Calculated properties

rhombohedral Li2Ca3Ge2Te4Se2 (space group R-3m) | r2SCAN+rVV10 | static dielectric constant ε_0: 42
Pr2HfAs2F4 (space group P-3m1) | r2SCAN | static dielectric constant ε_0: 32
hexagonal ScNb3O6 (space group P6322) | HSE06 | static dielectric constant ε_0: 14
orthorhombic ZnTa2O6 | r2SCANh | static dielectric constant ε_0: 20 [measured: static permittivity = 38 (ceramic, microwave frequency)]
triclinic Ca10Cr4O17(PO4)2 (space group P1) | PBEsol+U | static dielectric constant ε_0: 15
SrTe3O8 (space group P42/m) | r2SCAN | static dielectric constant ε_0: 22
triclinic NaReO4 (space group P-1) | r2SCANh | static dielectric constant ε_0: 4
CsSb2I7 (space group Fmm2) | r2SCAN+rVV10 | static dielectric constant ε_0: 18
trigonal WO3 (space group P31m) | r2SCAN | static dielectric constant ε_0: 26 [measured: WO3 (P21/c): static permittivity = 300]
tetragonal Au4SiO8 (space group P-4m2) | r2SCANh | static dielectric constant ε_0: 7
tetragonal Bi2ZrTiO7 (space group P41) | r2SCANh | static dielectric constant ε_0: 40
triclinic La4Ni2ZrTiO12 (space group P-1) | r2SCAN+U, with HSE06's ε∞ | static dielectric constant ε_0: 37
orthorhombic V2Mo3O14 (space group Pmn21) | r2SCAN+U | static dielectric constant ε_0: 47
cubic BAsO3 (space group P213) | r2SCAN | static dielectric constant ε_0: 3
monoclinic La2NiTiO6 (space group P21/c) | r2SCAN+U, with HSE06's ε∞ | static dielectric constant ε_0: 128
monoclinic Na6Cu3Ti2SnO12 (space group C2/m) | r2SCAN, with HSE06's ε∞ | static dielectric constant ε_0: 20
tetragonal Ga2Se5 (space group I4/m) | r2SCANh | static dielectric constant ε_0: 31
triclinic Ca4ZrTi3Si4O20 (space group P-1) | PBE0 | static dielectric constant ε_0: 34
suanite (Mg2B2O5) | r2SCAN | static dielectric constant ε_0: 7 [measured: Mg2B2O5 (P-1): static permittivity = 6.6 (polycrystal, 97% dense, dielectric resonator)]
trigonal SrAl2O(BO3)2 (space group P312) | r2SCAN | static dielectric constant ε_0: 6
rhombohedral Cs2RbTaO4 (space group R-3) | PBE0 | static dielectric constant ε_0: 8
rocksalt CaTe | HSE06 | static dielectric constant ε_0: 11
orthorhombic AlSnF5 (space group P212121) | r2SCAN | static dielectric constant ε_0: 11
tetragonal beta-Bi2O3 | r2SCANh | static dielectric constant ε_0: 37 [measured: Bi2O3 (P21/c): static permittivity = 18.2 (298 K, at 2 MHz)]
trigonal Si7P9H3 (space group P3) | r2SCAN | static dielectric constant ε_0: 8
rhombohedral SiP3H (space group R3) | r2SCAN | static dielectric constant ε_0: 10
rhombohedral ScGaO3 (space group R3c) | r2SCAN | static dielectric constant ε_0: 17
monoclinic KCaCdAlS4 (space group Pc) | r2SCAN | static dielectric constant ε_0: 9
MnV5O12 (space group P1) | r2SCAN+U, with HSE06's ε∞ | static dielectric constant ε_0: 147
cubic RaHfO3 (space group Pm-3m) | r2SCAN | static dielectric constant ε_0: 35
rhombohedral Na6SrCaFe4(PO4)6 (space group R-3) | r2SCAN+U, with HSE06's ε∞ | static dielectric constant ε_0: 11
triclinic ThWO5 (space group P-1) | r2SCANh | static dielectric constant ε_0: 30